Calculated properties

formula & symmetry & system & theory & remark & effective mass of electrons [m0] & experimental value \\
\hline
Cs2LiLuI6 & Fm-3m & - & DFT (PBEsol) & - & 0.74 & - \\
ordered CdPbSSe0.5Te0.5 & Amm2 & - & mBJ & - & 0.54 & - \\
NaAu3ZrTe4 & P-42m & -3.6% biaxial strain in the (100) plane & r2SCAN+SOC & - & 0.68 & - \\
ordered W0.75Mo0.25Se1.5Te0.5 & Pmm2 & +4.5% shear strain between [010] and [001] & r2SCAN+rVV10 & - & 0.59 & - \\
CuAlF4 & P-43m & - & DFT (r2SCAN) & - & 0.56 & - \\
9R-barium metagermanate & - & - & BLYP & - & 0.26 & - \\
BeHg3S4 & P-43m & - & DFT-LDA & - & 0.08 & - \\
molybdenum(IV) selenide & P-6m2 & - & DFT (PBEsol) & - & 0.59 & MoSe2 (1H monolayer, P63/mmc): electron mass 0.8 m_e (monolayer, temperature dependence of Shubnikov-de Haas oscillation amplitude) \\
CBr3F & Pnma & at 6 GPa & TASK & doubtful & 3.05 & - \\
CIN & P4/nmm & on the lattice of CBrN & rVV10 & doubtful & 1.47 & - \\
ordered InGaS0.5Se2.5 & Cm & - & rev-vdW-DF2 & doubtful: the gap is so narrow that the bands may be inverted & 0.28 & - \\
BaInAlF6 & P312 & - & DFT (r2SCAN) & - & 0.97 & - \\
C3H12GaN & R3m & - & r2SCAN+D4 & doubtful & 2.10 & - \\
RbTlSc2S4 & P-6m2 & - & TM & - & 0.78 & - \\
Mg2PbCl6 & P-31m & - & DFT-LDA & - & 0.83 & - \\
RbScHf2O6 & P4/mmm & - & DFT (PBEsol) & - & 0.73 & - \\